DFT results

ordered Hf0.5Zr0.5N (C2/m, No. 12), C2/m site ordering
functional: SevenNet-l3i5 (machine-learned potential)
aggregate shear-wave velocity V_S: 3.440 km s⁻¹
θ_D from the mean sound velocity: 499.8 K

NaBiF4 (R-3m)
functional: PBE+D3
remark: doubtful
average electron effective mass: 1.26 m₀

ordered W0.75Mo0.25Ge0.25Si1.75 (I4mm, No. 107), (110) in-plane biaxial strain of +1.5%
functional: GGA-PBE
lattice strain Δd/d_0 of the (110) planes: -0.744 %

β-BiI (C2/m), +2.4% biaxial strain in the (100) plane
functional: DFT-LDA
calculated E_gap: 0.23 eV
expt.: unstrained BiI (C2/m): band gap = 0.09 eV (ARPES)

rock salt LiBr, applied [001]–[110] shear of +1.8%
functional: r²SCAN
lowest ω_opt(Γ) (< 0 if imaginary): 158.0 1/cm
orientationally averaged electronic relative permittivity ε_r,∞: 3.216
orientationally averaged refractive index in the long-wavelength limit: 1.793
expt.: unstrained LiBr (Fm-3m): electronic permittivity = 3.2 (square of refractive index), refractive index = 1.784 (at 589 nm, 298 K)

Ba2CaHf3O9 (P4/mmm, No. 123)
functional: GGA-PBE
ΔH_f: -3.34 eV per atom

W2Ti2Si3Ge (Pmm2)
functional: PET-OMat-S (machine-learned potential)
remark: without LO-TO splitting
highest optical phonon frequency at Γ: 410 1/cm

Ir2TlSi2 (P-3m1)
functional: PET-OMat-S (machine-learned potential)
remark: without LO-TO splitting
highest optical phonon frequency at Γ: 387 1/cm

Al4TeSeS2 (P3m1)
functional: PET-OMat-S+D3(BJ) (machine-learned potential)
ΔH_f: -0.64 eV per atom

La3In (P6_3/mmc, No. 194), (10-10) in-plane biaxial strain of -1.2%
functional: vdW-DF
volume per atom: 34.6 Å^3/atom
expt.: unstrained La3In (Pm-3m): volume = 32.88 Å³/atom (diffraction)

CoPd (P6_3/mmc, No. 194)
functional: PET-OMat-S (machine-learned potential)
volume per atom: 13.4 Å^3/atom

ScBa2TaO6 (Pmm2, No. 25)
functional: LAK
ΔH_f: -3.50 eV per atom